[DFT-PBEsol] Sn4GeSeTe4 in Cm, Li substituting for Sn (site 1 of 4), 8.33% Li: lattice constant a = 7.467 Å, lattice constant b = 4.307 Å, lattice constant c = 17.88 Å, mean distance from the doped site to its 6 nearest neighbours = 2.975 Å, change in volume per atom = -2.233 %
[PBE+D3(BJ)] NbMoS4 in Pmma, no. 51: density of states within about 0.4 eV of the Fermi level = 0.452 states/eV per atom
[DFT (LDA)] CoWP in Pnma (remark: doubtful: it includes the strain energy of another functional's geometry): energy of formation = -0.59 eV/atom
[DFT-PBEsol] CdSiCS in P3m1, (11-20) surface, 10.0 Å film: electron affinity = 3.99 eV
[DFT-PBEsol] GeSiN2O in Cc, no. 9: lattice constant a = 9.145 Å, lattice constant b = 5.649 Å, lattice constant c = 4.992 Å, density = 3.728 g/cm³, mean distance to the nearest neighbour = 1.699 Å, β of the conventional cell = 90.73 °
[PET-OMat-S (machine-learned potential)] ordered In0.75Al0.25P in Pmm2, no. 25: volume = 24.9 Å³/atom
[DFT-PBEsol] rock-salt scandium monosulfide(110) slab, 5.5 Å slab: density of states within about 0.2 eV of the Fermi level = 0.637 states/eV per atom
[r2SCAN+rVV10] antimony(III) telluride in Immm, no. 71, point defect Bi_{Te} (site 2 of 4), x_Bi = 8.33%: density of states within about 0.4 eV of the Fermi level = 0.564 states/eV per atom
[DFT-PBE] Na4Li2MnBrCl7 in P4_2/mmc, no. 131, intermediate defect pair: shortest distance between the two Br atoms = 5.546 Å
[DFT-PBEsol] BaSrTiSnO6 in I-4, no. 82 (remark: doubtful: the cell and its end members may not have kept one structure): energy of mixing from Sr2TiSnO6 and Ba2TiSnO6 in the I4/m structure = 10.79 meV/atom
[PET-OMat-S (machine-learned potential)] ZrSi5C6 in R3, no. 146, neutral point defect V_{Si} (site 3 of 3), 24-atom supercell, referenced to the pure elements: defect formation energy = 7.39 eV
[WC] TiTaSi4(110) slab in C2/m, no. 12, 3.4 Å slab: density of states within about 0.2 eV of the Fermi level = 0.864 states/eV per atom
[DFT-PBE] polar orthorhombic zirconium dioxide(100) slab, 10.5 Å slab: electron affinity = 3.62 eV; vs observed: ZrO2 (phase not stated): electron affinity = 2.07 eV
[PET-MAD-S 1.6 (machine-learned potential)] ordered In0.8Ga0.2Sb in Cm, no. 8: shear modulus (Hill average) = 22.46 GPa, Young's modulus (Hill average) = 57.54 GPa, Poisson's ratio (Hill average) = 0.281, Vickers hardness (empirical estimate) = 3.392 GPa, longitudinal speed of sound in a polycrystal = 3.625 km/s, transverse speed of sound in a polycrystal = 2.002 km/s
[PET-OMat-S (machine-learned potential)] InAlSbBi in R3m, (11-20) surface, 4.6 Å film: surface energy = 0.32 J/m2
[HSE06@PBE] Mg2SiGeO6 in P1, no. 1: calculated band gap = 2.43 eV
[HSE06@PBE] AlB3N2P2 in Cm, no. 8, 2D form, thickness 1 layer: calculated band gap = 2.68 eV
[DFT (r2SCAN)] Ta3AlC2 in P63/mmc, Cd substituting for Al, 25% Cd: density of states within about 0.4 eV of the Fermi level = 0.262 states/eV per atom
[DFT-PBEsol] Be9MgGa2 in P-62m, no. 189: density of states within about 0.4 eV of the Fermi level = 0.176 states/eV per atom, highest zone-centre vibration of the computed cell = 561.6 cm⁻¹
[hybrid DFT (HSE06)] tungsten sulfoselenide in C2/m, no. 12: calculated band gap = 1.41 eV; vs observed: WSeS (P3m1): optical gap = 1.84 eV (film, 1 layer, photoluminescence band centre)
[DFT (r2SCAN)] MgO in Fm-3m: shear modulus (Hill average) = 138.1 GPa, Young's modulus (Hill average) = 326.3 GPa, elastic constant C11 = 320.6 GPa, elastic constant C12 = 96.14 GPa, elastic constant C44 = 158.6 GPa, Poisson's ratio (Hill average) = 0.182; vs observed: shear modulus = 130 GPa (rock salt, 293 K), Young's modulus = 303.4 GPa (ceramic), C11 = 297.1 GPa (rock salt, single crystal, 293 K), C12 = 95.6 GPa (periclase), C44 = 148 GPa (periclase, single crystal, 298 K), Poisson's ratio = 0.18 (cubic)
[DFT-PBE] zinc-blende boron nitride(110) slab, 9.0 Å slab: mean distance to the nearest neighbour = 1.526 Å, distance between the film's outermost nuclei = 7.688 Å, shortest distance between two atoms = 1.459 Å
[DFT-PBEsol] ScInAlGaO6 in R3, no. 146: mean electron mass = 0.35 m_e
[DFT-PBEsol] PtNiGeSi in Pmm2, no. 25: bulk modulus = 172 GPa